First-principles data

Calculations on scheelite-type YVO4 with DD-RSH-CAM with spin-orbit coupling yield a computed electronic band gap of 5.68 eV. When YVO4 (I41/amd) is measured, the band gap is 3.8 eV.

Calculations on tetragonal Ba8HfTi7O24 (space group I4mm) with r2SCAN+rVV10 yield a computed electronic band gap of 2.26 eV.

With HSE, we obtain for orthorhombic ScGaO3 (space group Pnma) a computed electronic band gap of 6.22 eV.

With HSEsol, we obtain for CdBeS2 (space group I-42d) a computed electronic band gap of 3.54 eV.

With HSE, we obtain for triclinic Ag2CuPO4 (space group P1) a computed electronic band gap of 1.72 eV.

With r²SCAN, we obtain for tetragonal Li3PS4 (space group I-42m) a computed electronic band gap of 3.28 eV.

Calculations on monoclinic SrCaYBiO6 (space group P21) with HSE yield a computed electronic band gap of 3.83 eV.

Calculations on orthorhombic MgAl2GeN4 (space group Pmn21) with DD-r2SCANH with spin-orbit coupling yield a computed electronic band gap of 5.76 eV.

With DD-r2SCANH with spin-orbit coupling, we obtain for langasite-type Ca3Al3NbSi2O14 a computed electronic band gap of 7.33 eV.

Calculations on rhombohedral MgGe(BO3)2 (space group R-3) with HSE yield a computed electronic band gap of 6.60 eV.

With r2SCAN+rVV10, we obtain for AlTa2Se6 (space group C2/m) a computed electronic band gap of 0.00 eV.

With HSE, we obtain for hexagonal Ra2Mn2Sb2O (space group P63/mmc) a computed electronic band gap of 1.42 eV.

Calculations on monoclinic Bi3SbS6 (space group P21/m) with HSE yield a computed electronic band gap of 1.85 eV.

With HSE, we obtain for orthorhombic MgGa2SiN4 (space group Pmn21) a computed electronic band gap of 4.45 eV.

Calculations on Ti3GeO8 (space group Amm2) with HSE yield a computed electronic band gap of 3.24 eV.

Calculations on monoclinic HgCd2O3 (space group C2/m) with HSE yield a computed electronic band gap of 1.39 eV.

Calculations on GeSe2 (space group Fdd2) with HSE yield a computed electronic band gap of 2.48 eV. In experiments on GeSe2 (amorphous), the optical gap is 2.25 eV.

Calculations on Ag2GaBSe4 (space group I-4) with HSE yield a computed electronic band gap of 1.92 eV.

With DD-r2SCANH with spin-orbit coupling, we obtain for tetragonal Zn2GeSe4 (space group I-4) a computed electronic band gap of 2.16 eV.

Calculations on cubic Rb2LiScF6 (space group Fm-3m) with HSE yield a computed electronic band gap of 9.39 eV.

Calculations on monoclinic Sr2CdWO6 with HSE yield a computed electronic band gap of 4.74 eV.

With r²SCAN, we obtain for Nb2MnFe3 (space group P63/mmc) a computed electronic band gap of 0.00 eV.

With HSE, we obtain for monoclinic LiSr2ReN4 (space group P21/m) a computed electronic band gap of 2.86 eV.

Calculations on monoclinic HfS3 (space group P21/m) with HSE06+D3 yield a computed electronic band gap of 1.88 eV. Experiment gives HfS3 (P21/m) a band gap of 2.45 eV (monoclinic P2_1/m, single crystal, UV-VIS absorption).